First-principles data

## zinc-blende ZnSe in F-43m, -0.8% biaxial strain in the (001) plane
DFT (PBEsol) results
aggregate shear-wave velocity VS: 2.303 km/s
Debye temperature from elastic constants: 273.2 K
experiment: unstrained ZnSe (F-43m): transverse speed of sound 2.46 km/s, Debye temperature 278.5 K (from elastic constants, ultrasonic elastic constants at low temperature)

## CsCl-type RuSi in Pm-3m
SevenNet-0 (machine-learned potential) results
mean atomic volume: 12.7 Å3/atom